Q: What does AM05 give for S1 Se1 Sn4 Te2 (C2/m)?
A: The cell volume per atom is 28.5 A^3/atom.

Task: estimate the PET-MAD-S 1.6+D3(BJ) (machine-learned potential) result for S1 Se1 W1 (Pm) ([001] axis strained uniaxially by +0.75%).
Answer: cell volume per atom 19.5 A^3/atom

Task: estimate the DFT (PBEsol) result for O4 Rb3 Tc1 (I-42m).
Answer: cell volume per atom 20.7 A^3/atom

Q: What does HSE06+D3 give for C6H12N2PdS4 (P-1) (-3% biaxial strain in the (100) plane)?
A: The cell volume per atom is 11.3 A^3/atom.

Task: estimate the HSE06+D3(BJ) result for C10F8 (P21/c) (at 0.5 GPa).
Answer: cell volume per atom 12.1 A^3/atom
As measured, C10F8 (P21/c) at ambient pressure has a volume of 11.76 Å³/atom (100 K, diffraction).

Task: estimate the r2SCAN+D3(BJ) result for Hf1 Pt1 Se8 Zr2 (P2/m).
Answer: cell volume per atom 24.1 A^3/atom

Q: What does HSE06 hybrid DFT give for Hg1 Pb1 Te4 Zn2 (P3m1)?
A: The cell volume per atom is 34.6 A^3/atom.

Task: estimate the r2SCAN meta-GGA result for PdAg (Fd-3m).
Answer: cell volume per atom 16.0 A^3/atom

Task: estimate the PET-OMat-S (machine-learned potential) result for Cu1 Fe1 Si1 (P63/mmc) (remark: not the ground state).
Answer: cell volume per atom 11.5 A^3/atom

Task: estimate the r2SCAN meta-GGA result for Ga1 O4 Ta1 (P21212).
Answer: cell volume per atom 10.8 A^3/atom

Q: What does TM give for Cr1 Mo2 N4 Nb1 (P-3m1)?
A: The cell volume per atom is 9.7 A^3/atom.

Task: estimate the PET-OMat-S (machine-learned potential) result for Cr1 N3 V1 Zr1 (P3m1) (-0.75% isotropic strain within the (0001) plane).
Answer: cell volume per atom 9.8 A^3/atom

Q: What does PET-OMat-S (machine-learned potential) give for Cu1 O4 Pt1 (I41md)?
A: The cell volume per atom is 10.6 A^3/atom.

Q: What does DFT (PBEsol) give for Al1 Ga5 P2 Sb4 (C2) (-2.4% isotropic strain within the (001) plane)?
A: The cell volume per atom is 24.8 A^3/atom.

Q: What does DFT (PBEsol) give for Ag3 Cu3 Sn2 (R3m) (at 1.5 GPa)?
A: The cell volume per atom is 15.9 A^3/atom.

Q: What does DFT (PBEsol) give for Ge2 Pb1 S1 Se2 (P3m1)?
A: The cell volume per atom is 22.9 A^3/atom.

Q: What does PET-MAD-S 1.6 (machine-learned potential) give for Li2 Mg1 S2 Se2 Si1 (Pm) (58% unlike-species pairs, Pm ordering)?
A: The cell volume per atom is 21.6 A^3/atom.

Task: estimate the DFT (PBEsol) result for F6 Zn1 Zr1 (P-31c).
Answer: cell volume per atom 14.0 A^3/atom

Q: What does PET-OMat-S (machine-learned potential) give for Al2 Au3 Ga1 Zn3 Zr3 (P-1)?
A: The cell volume per atom is 17.7 A^3/atom.

Task: estimate the DFT (PBEsol) result for As5 Ga6 P1 (C2) ([100] axis strained uniaxially by +2%).
Answer: cell volume per atom 22.4 A^3/atom

Q: What does DFT (PBEsol) give for Ga2 N1 P1 (Pmc21)?
A: The cell volume per atom is 15.3 A^3/atom.

Q: What does GFN1-xTB (tight binding) give for W6S3O (Amm2) (remark: doubtful: it relaxed to a cell whose proportions differ from the given one's by over 8%)?
A: The cell volume per atom is 16.1 A^3/atom.

Task: estimate the r2SCAN+D3(BJ) result for As1 P1 Se8 Ti2 (C2/m) (-3.6% isotropic strain within the (001) plane).
Answer: cell volume per atom 21.1 A^3/atom

Task: estimate the r2SCAN meta-GGA result for In4 Pd3 (C2/m).
Answer: cell volume per atom 20.7 A^3/atom